DFT results

InAuS2 (R-3m) was studied in r2SCAN+rVV10, where its density equals 6.67 g/cm³ and its cohesive energy equals 3.66 eV/atom. CuTe (P2_1/c) was studied in r2SCAN+rVV10, where its formation energy equals -0.01 eV/atom. Measurements on CuTe (Pmmn) find a formation enthalpy of -6 kcal/mol (298 K). Within r2SCAN+rVV10, Mn3HgTe4 (I-42m) is found to have a formation energy of -0.44 eV/atom. Within r2SCAN, Be2LiK3F8 (P-3m1) is found to have a volume of 12.8 Å³/atom. delta-SrSiO3 was studied in r2SCAN, where its density equals 3.84 g/cm³, its energy above competing phases equals 16 meV/atom and its cohesive energy equals 6.25 eV/atom. In the lab, SrSiO3 (monoclinic, C2/c) shows a density of 3.65 g/cm³. Cs2H17 (P3) was studied in HSE06, where its theoretical band gap equals 3.66 eV. BiInCsSb (C2/m) (temperature: 300, doping: 20) was studied in scattering in proportion to the density of states in r2SCAN with spin-orbit coupling, where its Seebeck coefficient with 10²⁰ electrons per cm³ at 300 K, with scattering in proportion to the density of states equals -67 μV/K and its Seebeck coefficient with 10²⁰ holes per cm³ at 300 K, with scattering in proportion to the density of states equals 28 μV/K. Within r2SCAN, BiPt3 (Pm-3m) is found to have a density of 18.57 g/cm³, a cohesive energy of 4.75 eV/atom and a states at Fermi level of 0.872 per eV per atom. RhCr (P6_3/mmc) was studied in r2SCAN, where its volume equals 13.7 Å³/atom. Within r2SCAN, Sc3Li3C2Cl4 (P-3m1) is found to have a density of 2.88 g/cm³, an energy above competing phases of -22 meV/atom and a cohesive energy of 4.73 eV/atom. Within r2SCAN+U fit to orders, jacobsite (Fe2MnO4) (transition: Curie) is found to have a Curie-Weiss temperature by the fit to orders of -810 K, a magnon bandwidth by the fit to orders of 101 meV and a spin-wave stiffness by the fit to orders of 363 meV Å². In experiments on Fe2MnO4 (Fd-3m), the Curie-Weiss temperature is 580 K (spinel, polycrystal, magnetic susceptibility). Rb2IrO3 (P21/m) was studied in r2SCAN (remark: the magnetic order is undecided), where its magnetic moment equals 0.00 μB/atom. Within r2SCAN, SiAsH (P3m1) is found to have a formation energy of -0.05 eV/atom. PtCs4CN2 (C2/m) was studied in HSE06, where its theoretical least direct gap equals 2.57 eV. Within r2SCAN+U, FeO (P4_2/mmc) is found to have a formation energy of -1.38 eV/atom. Experiment gives FeO (wüstite, Fm-3m) a formation enthalpy of -272 kJ/mol (298.15 K, actual composition about Fe0.95O). Within PBE, ReVNaO6 (F-43m) is found to have a shear modulus of 107 GPa and a Young's modulus of 267 GPa. Within HSE06, TlVO3 (Cm) is found to have a theoretical least direct gap of 3.32 eV. Within r2SCAN, Ba2Gd5H12 (I4/mmm) is found to have a volume of 15.8 Å³/atom. CoB2O4 (Imm2) was studied in r2SCAN, where its largest atomic moment equals 2.53 μB, its magnetisation equals 0.00 T and its lead of parallel spins over the best other order equals -35.1 meV per magnetic atom. Within HSE06, BiMgK (P4/nmm) is found to have a theoretical least direct gap of 0.98 eV, a density of 4.47 g/cm³ and an energy above competing phases of -144 meV/atom. As measured, it has a band gap of 0.02 eV (single crystal, 5.2 K, scanning tunnelling spectroscopy). Pt2IrTbGe4 (C2/m) was studied in r2SCAN, where its density equals 12.06 g/cm³, its energy above competing phases equals 91 meV/atom and its states at Fermi level equals 0.40 per eV per atom. V2SrBa2O8 (C2/m) was studied in r2SCAN, where its density equals 4.11 g/cm³, its energy above competing phases equals 120 meV/atom and its cohesive energy equals 5.94 eV/atom. Within r2SCAN, ScOI (Pmmn) is found to have a volume of 23.9 Å³/atom. Y2Co3Al (R-3m) was studied in r2SCAN, where its formation energy equals -0.22 eV/atom.